Ni3Si (Pm-3m); r²SCAN; formation energy: -0.44 eV per atom; vs measured: formation enthalpy = -149 kJ/mol (298 K)
hexagonal HfB2; rev-vdW-DF2 (remark: not checked against measurements); formation energy: -1.03 eV per atom; vs measured: formation enthalpy = -80 kcal/mol, or -1.16 eV/atom (298 K)
Zr3P (P42/n); r2SCAN+rVV10//rev-vdW-DF2 (remark: not checked against measurements); formation energy (from solid Zr and black phosphorus): -0.97 eV per atom
rutile RhO2; r2SCAN+rVV10//rev-vdW-DF2 (remark: not checked against measurements; open d shells are described poorly without a U); formation energy: -1.01 eV per atom; vs measured: formation enthalpy = -244.9 kJ/mol (powder, 298.15 K, solid-state EMF cell)
MoC (P-6m2); PBEsol on rescaled r2SCAN geometries; formation energy: -0.22 eV per atom; vs measured: formation enthalpy = -8.4 kJ/mol (simple hexagonal, 298 K)
VBr2 (C2/m); RPBE//rev-vdW-DF2 (remark: not checked against measurements; open d shells are described poorly without a U); formation energy (from solid V and Br₂ gas): -0.86 eV per atom
Ti2N (P42/mnm); r²SCAN; formation energy: -1.47 eV per atom; vs measured: formation enthalpy = -397.4 kJ/mol (handbook value quoted as experimental)
IrB (Cmcm); optB88-vdW//rev-vdW-DF2 (remark: not checked against measurements); formation energy: -0.20 eV per atom
MoAl12 (Im-3); r2SCAN+rVV10//rev-vdW-DF2; formation energy: -0.11 eV per atom
Ti2AlC (P63/mmc); optB86b-vdW on r2SCAN geometries; formation energy (against diamond): -0.77 eV per atom
Magnéli phase Ti5O9; RPBE//rev-vdW-DF2 (remark: not checked against measurements; open d shells are described poorly without a U); formation energy: -2.79 eV per atom; vs measured: formation enthalpy = -4319.5 kJ/mol (298 K)
V6Si5 (Ibam); rev-vdW-DF2; formation energy: -0.51 eV per atom; vs measured: formation enthalpy = -557 kJ/mol (give or take 0.021)
eta2-CuAl; RPBE//rev-vdW-DF2; formation energy: -0.21 eV per atom; vs measured: formation enthalpy = -9.8 kcal/mol (298 K)
C36 TaZn2 (P63/mmc); rev-vdW-DF2 (remark: not checked against measurements); formation energy: -0.09 eV per atom
ZrCl (R-3m); r2SCAN+rVV10//rev-vdW-DF2 (remark: not checked against measurements); formation energy: -1.59 eV per atom; vs measured: formation enthalpy = -63 kcal/mol (single crystal, 298.15 K)
Ta3I7 (Cmce); rev-vdW-DF2 (remark: not checked against measurements); formation energy (from solid Ta and I₂ gas): -0.74 eV per atom